Simulation summary

LaBiFe2O6 (space group R3), -0.8% biaxial strain in the (0001) plane / r2SCAN meta-GGA / volume: 12 Å³ per atom
cubic perovskite LiTaO3 / DFT (PBE) (remark: doubtful) / electron effective mass: 0.42 electron masses
SiC (space group Pmma) / r2SCAN meta-GGA / density of states within about 0.2 eV of the Fermi level: 0.124 states/eV per atom
fluorite-type PtIn2 / DFT-LDA / density of states within about 0.2 eV of the Fermi level: 0.403 states/eV per atom / mean Fermi velocity: 10.73 10⁵ m/s
Si2GeO6 (space group C222), -1.6% (001) biaxial strain / HSE06@PBE / computed band gap: 6.6 eV
TiIr2NiSi4 (space group Pm), applied [100]–[010] shear of +1.12% / revTPSS / density of states within about 0.2 eV of the Fermi level: 0.552 states/eV per atom
LiCo6P4 (space group P-6m2) / WC / computed band gap: 0.0 eV
ZnBi2SnO6 (space group Cm) / HSE06 hybrid DFT / computed band gap: 3.3 eV
ScVSi2 (space group Pmma), at p = 7.5 GPa / PW91 / density of states within about 0.2 eV of the Fermi level: 0.880 states/eV per atom
AgCuZn2 (space group P4/mmm), under uniaxial strain of +1.5% in the [110] direction / DFT (PBE) / lattice constant a: 3.048 Å / lattice constant c: 6.314 Å / density: 8.556 g/cm³ / mean distance to the nearest neighbour: 2.618 Å / shortest distance from Zn to its first shell of neighbours: 2.568 Å / longest distance from Zn to its first shell of neighbours: 3.048 Å
Bi2SbTe2S (space group P-3m1) / DFT-LDA / volume: 29 Å³ per atom
InTe (space group C2/m), +1.5% biaxial strain in the (001) plane / PBE+D3(BJ) / lattice constant a: 12.57 Å / lattice constant b: 4.523 Å / lattice constant c: 4.599 Å / density: 6.576 g/cm³ / mean distance to the nearest neighbour: 2.899 Å / shortest distance from Te to its first shell of neighbours: 2.914 Å; vs measured: unstrained InTe (tetragonal, I4/mcm): density 6.29 g/cm³
ordered Ga0.5Al0.5N (space group P3m1), +0.8% (0001) biaxial strain / DFT (PBEsol) / hole mass (harmonic mean over directions): 0.695 m_e / energy relative to the unstrained cell: 1.832 meV/atom / mean in-plane stress, positive in tension: 3.444 GPa
LaY5O9 (space group Cm), +1.6% biaxial strain in the (001) plane / DFT-LDA (remark: doubtful) / hole mass (harmonic mean over directions): 4.996 m_e
ordered Rb0.5K0.5NbO3 (space group P4/mmm) / TPSS (remark: doubtful: it includes the strain energy of another functional's geometry) / formation energy: -2.5 eV per atom
Al2BN3 (space group P6_3mc), at p = 4 GPa / GLLB-SC / electron effective mass: 0.38 electron masses
BiAgO2 (space group P6_3/mmc) / DFT (PBE) / lowest optical phonon at the zone centre (negative if imaginary): 17.95 cm⁻¹ / mean electronic relative permittivity: 6.441 / long-wavelength refractive index (mean over directions): 2.538
KTcO4 (space group I41/a), at 3 GPa / r2SCAN meta-GGA / volume: 15 Å³ per atom; vs measured: KTcO4 (I41/a) at ambient pressure: volume 16.99 Å³/atom (diffraction)
ordered Sc0.5Ga0.5N (space group P4/mmm) / DFT (PBEsol) / lowest optical phonon at the zone centre (negative if imaginary): 108.2 cm⁻¹
ordered W0.5Mo0.5STe, nanosheet, under an in-plane biaxial strain of +1.2% / DFT (PBEsol) / ionization energy: 5.2 eV
SnCSi2O8 (space group C2), at p = 2 GPa / PBE0@PBE / computed band gap: 5.5 eV
Zn3GeO4 (space group Cm) / rev-vdW-DF2 (remark: doubtful: it relaxed to a cell whose proportions differ from the given one's by over 8%) / electron effective mass: 0.17 electron masses
rock-salt AgF, +1% (110) biaxial strain / DFT (PBEsol) (remark: doubtful) / density of states within about 0.2 eV of the Fermi level: 0.213 states/eV per atom
LiAgSbNi3O8 (space group R3m) / DFT (PBEsol) / density of states within about 0.4 eV of the Fermi level: 0.413 states/eV per atom / spin polarisation near the Fermi level: 76.43 % / largest spin moment on one atom: 0.757 μB